First-principles data

formula, symmetry, system, functional, remark, result, experiment
Bi2FeAlO6, "R3, rhombohedral", "(11-20) biaxial strain, ε_∥ = +2.4%, ε_⊥ = 0", PBE, doubtful, conduction-band effective mass 7.63 m_e, -
marcasite CrSb2, -, -, SCAN, -, magnetic moment per atom 1.00 Bohr magnetons per atom, CrSb2 (I4/mcm): saturation moment per atom 0.4 μB (saturation moment)